Calculated properties

## trigonal calcium diiodide (space group P-3m1, trigonal)
r2SCAN+rVV10, corrected for spin-orbit coupling results
ΔEf: -1.83 eV atom⁻¹
experiment: formation enthalpy = -535 kJ/mol (298 K)

## pyrope garnet Mg3Al2Si3O12
HSE06+D3 results
ΔEf: -3.05 eV atom⁻¹
experiment: formation enthalpy = -6285 kJ/mol (pyrope, 298.15 K)

## orthorhombic lead tetraborate (space group Pmn2_1, orthorhombic)
BLYP results
ΔEf: -2.28 eV atom⁻¹
experiment: formation enthalpy = -2858 kJ/mol (298 K)

## CsCl-type RhGa
DFT (PBE) results
ΔEf: -0.66 eV atom⁻¹
experiment: formation enthalpy = -146.4 kJ/mol (powder, high-temperature direct synthesis calorimetry)

## tetragonal lanthanum oxytelluride (space group I4/mmm, tetragonal)
r2SCAN, corrected for spin-orbit coupling results
ΔEf: -3.30 eV atom⁻¹

## kyawthuite (bismuth antimonate)
MS2 results
ΔEf: -1.41 eV atom⁻¹

## half-Heusler ErPdBi
r2SCAN+D3 results
ΔEf: -1.05 eV atom⁻¹

## A15 Nb3Pb
rVV10 results
ΔEf: 0.16 eV atom⁻¹
experiment: formation enthalpy = -41.6 kJ/mol (high-temperature direct synthesis calorimetry)

## stannite copper zinc tin selenide
r2SCAN0 results
ΔEf: -0.59 eV atom⁻¹
experiment: Cu2ZnSnSe4 (I-4): formation enthalpy = -391.91 kJ/mol (298 K, calorimetry from elements)

## hexagonal V2CAs (space group P6_3/mmc, hexagonal)
r2SCAN+D4 results
ΔEf: -0.65 eV atom⁻¹

## orthorhombic Cs2CdGe3Se8 (space group P2_12_12_1, orthorhombic)
vdW-DF3-opt2 results
ΔEf: -0.62 eV atom⁻¹

## chalcopyrite zinc germanium diarsenide
PBE0 results
ΔEf: -0.23 eV atom⁻¹
experiment: formation enthalpy = -73.2 kJ/mol

## kesterite CZGeS
revPBE+D3 results
ΔEf: -0.44 eV atom⁻¹

## orthorhombic germanium(II) selenide
r2SCAN+D4 results
ΔEf: -0.22 eV atom⁻¹
experiment: formation enthalpy = -50.3 kJ/mol (298.15 K, fluorine combustion calorimetry)

## cubic ferrous disulfide
HSEsol results
ΔEf: -0.56 eV atom⁻¹
experiment: formation enthalpy = -171.7 kJ/mol (298 K)

## cubic calcium difluoride
HSE06+D3 results
ΔEf: -4.16 eV atom⁻¹
experiment: formation enthalpy = -1215 kJ/mol (fluorite, 298 K)

## Th3P4-type La3S4
optB88-vdW results
ΔEf: -2.35 eV atom⁻¹
experiment: formation enthalpy = -401 kcal/mol (298 K)

## D024 ZrPd3
PBE0 results
ΔEf: -0.99 eV atom⁻¹
experiment: formation enthalpy = -338 kJ/mol

## orthorhombic Sr4V2O4(Se2O5)(SeO3)4 (space group Fdd2, orthorhombic)
rev-vdW-DF2 results
ΔEf: -1.90 eV atom⁻¹

## NaCl-type ytterbium(II) sulfide
r2SCAN+rVV10 results
ΔEf: -2.51 eV atom⁻¹
experiment: formation enthalpy = -2.12 eV/atom (298 K)

## chalcopyrite zinc silicon diphosphide (space group I-42d, tetragonal)
r2SCAN+rVV10 results
ΔEf: -0.40 eV atom⁻¹
experiment: formation enthalpy = -123.9 kJ/mol

## monoclinic tellurium(IV) chloride (space group C2/c, monoclinic)
revPBE results
remark: it relaxed far from the starting structure
ΔEf: -0.61 eV atom⁻¹
experiment: formation enthalpy = -326.4 kJ/mol (298 K)

## inverse spinel NiFe2O4 (space group Imma)
DFT-LDA results
ΔEf: -1.31 eV atom⁻¹
experiment: NiFe2O4 (cubic, Fd-3m): formation enthalpy = -1077 kJ/mol

## LaCoGe3 (space group I4mm)
revTPSS results
ΔEf: -0.70 eV atom⁻¹

## Cu3Mg(OH)6Cl2 (space group P-3m1)
r2SCAN meta-GGA results
ΔEf: -1.20 eV atom⁻¹

## monoclinic SrHI3O9 (space group P2_1/c, monoclinic)
r2SCAN+D3 results
ΔEf: -0.95 eV atom⁻¹

## monoclinic zinc diarsenide
RPBE results
ΔEf: -0.14 eV atom⁻¹
experiment: formation enthalpy = -7.6 kcal/mol (298 K)

## cubic silicon(IV) iodide (space group Pa-3, cubic)
DFT (PBEsol) results
ΔEf: -0.33 eV atom⁻¹
experiment: formation enthalpy = -45.3 kcal/mol (298 K)

## Sm2Ti2O5S2 (space group I4/mmm)
revTPSS results
ΔEf: -2.96 eV atom⁻¹

## trigonal Rb3Sb2Br9 (space group P-3m1, trigonal)
vdW-DF3-opt2 results
ΔEf: -1.15 eV atom⁻¹

## tetragonal Y2Fe14B (space group P4_2/mnm, tetragonal)
r2SCAN+D3 results
ΔEf: -0.09 eV atom⁻¹

## CsCeCdSe3 (space group Cmcm)
SCAN results
ΔEf: -1.53 eV atom⁻¹